Simulation summary

r2SCAN+U gives CaFe2P2O8 [No. 14] a compression modulus of 89 GPa.

r2SCAN+rVV10 predicts that SnHgLi2Se4 [No. 7] has a compression modulus of 34 GPa.

r²SCAN predicts that Fe2Sr2LiN3 [No. 15] has a compression modulus of 78 GPa.

r²SCAN predicts that CdLiNaO2 [No. 156] has a compression modulus of 77 GPa.

r2SCAN+rVV10 predicts that ReLiO3 [No. 161] has a compression modulus of 156 GPa.

r²SCAN gives zinc pyroarsenate [No. 15] a compression modulus of 90 GPa.

r²SCAN gives zinc orthogermanate [No. 62] a compression modulus of 67 GPa. Experiment gives Zn2GeO4 (R-3) a bulk modulus of 117.8 GPa (powder, 295 K, synchrotron X-ray diffraction in a diamond anvil cell).

r2SCAN+rVV10 gives RuSb7As24Te48 [No. 8] a compression modulus of 23 GPa.

r²SCAN gives langasite-type Zn3La3Ge2SbO14 a compression modulus of 118 GPa.

r²SCAN gives Ru2NbSm [No. 123] a compression modulus of 160 GPa.

r2SCAN+U gives Y7Ni4ScF32 [Cm] a compression modulus of 81 GPa.

r²SCAN predicts that AuAg2Gd [No. 59] has a compression modulus of 89 GPa.

r2SCAN+rVV10 gives Ti5PtBa6O18 [No. 156] a compression modulus of 141 GPa.

PBEsol predicts that Rh4NaAs12 [No. 204] has a compression modulus of 127 GPa.

r2SCAN+U+rVV10 predicts that FeCu2O4 [No. 74] has a compression modulus of 168 GPa.

r²SCAN predicts that ZrHf2Si2 [No. 26] has a compression modulus of 146 GPa.

r2SCAN+rVV10 predicts that YRuGa3 [Pm-3m] has a compression modulus of 125 GPa.

r²SCAN gives ZnNa2Si2O6 [No. 43] a compression modulus of 62 GPa.

r2SCAN+U gives sodium iron trifluoride [No. 62] a compression modulus of 71 GPa.

r²SCAN gives IrMn3Hf2 [No. 194] a compression modulus of 130 GPa.

r²SCAN predicts that padmaite (PdBiSe) has a compression modulus of 87 GPa.

r2SCAN+rVV10 gives Tb2Te3 [Fddd] a compression modulus of 36 GPa.

r²SCAN gives Hf3B3C [No. 63] a compression modulus of 232 GPa.

r²SCAN gives Sc4CS2 [No. 166] a compression modulus of 102 GPa.

r2SCAN+rVV10 predicts that Nb6NaSe8 [No. 147] has a compression modulus of 89 GPa.

r²SCAN gives Pd4BaLi8 [No. 139] a compression modulus of 42 GPa.

r²SCAN gives Sr23PtNb4O32 [Cm] a compression modulus of 88 GPa.

r²SCAN predicts that CoTmSi2 [No. 63] has a compression modulus of 139 GPa.

r2SCAN+rVV10 predicts that Pb3Sc5 [No. 193] has a compression modulus of 75 GPa.

r²SCAN gives Pt3O4 [Pm-3n] a compression modulus of 240 GPa.

r2SCAN+U gives CoCu2B2O6 [No. 14] a compression modulus of 112 GPa.

r²SCAN gives W4Gd2O15 [No. 14] a compression modulus of 48 GPa.